RhTiRuO6 in P-31c | r2SCAN | largest spin moment within a sphere 1.29 μB
triclinic C18H16BrS8 in P-1, #2 | r2SCAN+rVV10 | volume 12 Å³/atom; vs measured: volume = 12.35 Å³/atom (293 K, diffraction)
hexagonal cesium nickel chloride (CsNiCl3) in P63/mmc, #194 | r2SCAN+U+rVV10 shifted to the HSE06 gap | onset of direct absorption at 1 per μm 4.59 eV | theoretical onset above band gap 0.12 eV | onset of direct absorption at 10 per μm 5.06 eV | direct absorption at 589 nm 0.00 per μm | efficiency of an ideal solar cell 0.5 μm thick by direct absorption 0.0 %
orthorhombic NbRh2Pd2 in Cmcm, #63 | r2SCAN | mean Bader charge (Nb) 1.50 e | mean Bader charge (Rh) -0.48 e | mean Bader charge (Pd) -0.27 e
orthorhombic PdZr6N4 in Cmcm, #63 | r2SCAN | reflectance (450 nm) 48 % | reflectance (550 nm) 58 % | reflectance (633 nm) 61 % | reflectance (650 nm) 62 %
monoclinic Ca2RuP4 in P21/c, #14 | r2SCAN | field gradient Vzz (Ca) 1.61 ×10²¹ V/m² | field gradient's asymmetry (Ca) 0.72 | quadrupole coupling size (Ca) 1.59 MHz | highest NQR line (Ca) 0.322 MHz | field gradient Vzz (Ru) 12.2 ×10²¹ V/m² | field gradient's asymmetry (Ru) 0.15
cubic Ba2AgIrO6 in Fm-3m, #225 | r2SCAN | elastic constant (C11) 137 GPa | elastic constant (C12) 87.5 GPa | elastic constant (C44) 44.6 GPa
orthorhombic CeAcVN4 in Cmcm, #63 | r2SCAN | interband ε2 (0.5 eV) 5.5 | interband ε2 (0.75 eV) 5.0 | interband ε2 (1 eV) 5.9 | interband ε2 (1.25 eV) 8.5 | interband ε2 (1.5 eV) 11 | interband ε2 (2 eV) 11
tetragonal AgGa3As2Se2 in P-4m2, #115 | r2SCAN | bulk modulus 64 GPa
Ta2V3Cu in P63/mmc | r2SCAN | electrons per atom (filled shells, Ta 5d) 4.1 | band centre from the Fermi level (filled shells, Ta 5d) -1.91 eV | electrons per atom (filled shells, V 3d) 4.0 | band centre from the Fermi level (filled shells, V 3d) -1.62 eV | electrons per atom (filled shells, Cu 3d) 9.5 | band centre from the Fermi level (filled shells, Cu 3d) -3.91 eV
trigonal NaMgMoF6 in P-31c, #163 | r2SCAN+U | field gradient Vzz (Na) 0.114 ×10²¹ V/m² | field gradient's asymmetry (Na) 0.00 | quadrupole coupling size (Na) 0.287 MHz | highest NQR line (Na) 0.143 MHz | field gradient Vzz (Mg) 0.71 ×10²¹ V/m² | field gradient's asymmetry (Mg) 0.00
orthorhombic YRhIr in Imma, #74 | r2SCAN | nearest neighbours (Rh–Rh) 2.65 Å | nearest neighbours (Ir–Ir) 2.66 Å | nearest neighbours (Y–Rh) 3.11 Å
rhombohedral ordered Hg0.5Cd0.5Po in R3m, #160 | r2SCAN+rVV10 | permittivity at 633 nm (ε1) 7.9 | permittivity at 633 nm (ε2) 12
K5Pa3Se8 in R-3m | r2SCAN+rVV10 | electron mass (in the ab plane) 8.8 m_e | electron mass (along c) 12 m_e
monoclinic Ca4SiI4 in C2/m, #12 | r2SCAN with spin–orbit coupling | r2SCAN gap with the coupling 0.80 eV
trigonal Pu3BrCl7 in P3m1, #156 | r2SCAN+rVV10 | volume 33 Å³/atom
NaAuBr4·2H2O in Pnma | r2SCAN+rVV10 | bulk modulus 18 GPa
orthorhombic Li2Pd3O4 in Immm, #71 | r2SCAN with spin–orbit coupling | valence spin splitting 0.00 meV | valence spin splitting coefficient α 0.00 eV Å | conduction spin splitting 0.00 meV | conduction spin splitting coefficient α 0.00 eV Å
orthorhombic HfCrB4 in Cmmm, #65 | r2SCAN | log moment slope with log volume 2.81 | hydrostatic bulk modulus 254 GPa
MgCoSi in P4/nmm | r2SCAN | reflectance (450 nm) 38 % | reflectance (550 nm) 43 % | reflectance (633 nm) 54 % | reflectance (650 nm) 55 %
monoclinic AgMnV2O7 in C2, #5 | HSE06 | theoretical least direct gap 1.86 eV
hexagonal CaMgNi in P-62m, #189 | r2SCAN | states at the Fermi level 0.42 per eV per atom
SrScAsO in Pmc21 | r2SCAN | mean Bader charge (Sr) 1.51 e | mean Bader charge (Sc) 1.82 e | mean Bader charge (As) -1.88 e | mean Bader charge (O) -1.45 e
tetragonal Ca2Lu2Sn2O in I4/mmm, #139 | r2SCAN | wavelength (dip in reflectance) 660 nm | reflectance (dip in reflectance) 36 %
HfNiIrGa in F-43m | r2SCAN | electrons per atom (filled shells, Ga 4s) 1.1 | band centre from the Fermi level (filled shells, Ga 4s) -7.94 eV | electrons per atom (filled shells, Ga 4p) 2.5 | band centre from the Fermi level (filled shells, Ga 4p) -4.17 eV
orthorhombic SmYS2I2 in Pmm2, #25 | r2SCAN+rVV10 shifted to the HSE06 gap | refractive index at long wavelengths 2.17 | electronic permittivity 4.71 | refractive index at 589 nm 2.28 | birefringence at long wavelengths 0.093 | birefringence at 589 nm 0.118 | Abbe number 14
tetragonal SmRu2Ge2 in I4/mmm, #139 | r2SCAN | volume 18 Å³/atom; vs measured: volume = 17.76 Å³/atom (diffraction)
Tm3Pt2Ga9 in Immm | r2SCAN | reflectance (450 nm) 56 % | reflectance (550 nm) 57 % | reflectance (633 nm) 57 % | reflectance (650 nm) 57 %
monoclinic Zr2CoBi in P21/m, #11 | r2SCAN | mean Bader basin volume (Zr) 16.2 Å³ | mean Bader basin volume (Co) 20.5 Å³ | mean Bader basin volume (Bi) 31.1 Å³
Pd3Au3In in R-3m | r2SCAN | volume 18 Å³/atom
trigonal Sc2CF2 in P-3m1, #164 | r2SCAN+rVV10 | gap slope with pressure 4.0 meV/GPa | theoretical gap slope with log volume -0.24 eV | theoretical least direct gap slope with log volume -0.46 eV | hydrostatic bulk modulus 60.5 GPa
monoclinic Cu5Sn in C2, #5 | r2SCAN (remark: metallic, and in good metals electrons carry most of the heat) | electronic thermal conductivity by Wiedemann Franz at 300 K (PBEsol) 100 W/(m K) | bulk over shear modulus 4.00 | longitudinal sound speed 4.47 km/s | transverse sound speed 1.94 km/s | mean sound speed 2.19 km/s | Debye temperature 276 K | minimum lattice thermal conductivity 0.83 W/(m K)